Benchmark for KSiH3 (Pnma)

Volume. Calculations give 15.31 Å³/atom with r2SCAN+rVV10, 15.29 Å³/atom with HSEsol and 14.76 Å³/atom with HSE06+D3. Experiment gives 16.26 Å³/atom (diffraction).